First-principles data

Compound & Symmetry & System & experiment & Method & T_N from exchange constants fitted to spin-configuration energies [K] \\
\hline
rubidium iron fluoride (RbFe₂F₆) & P4₂/mmc & transition: Néel & RbFe2F6 (Pnma): Néel temperature = 16 K (from the magnetic susceptibility, on a powder) & r²SCAN+U fit to orders, Monte Carlo & 211 \\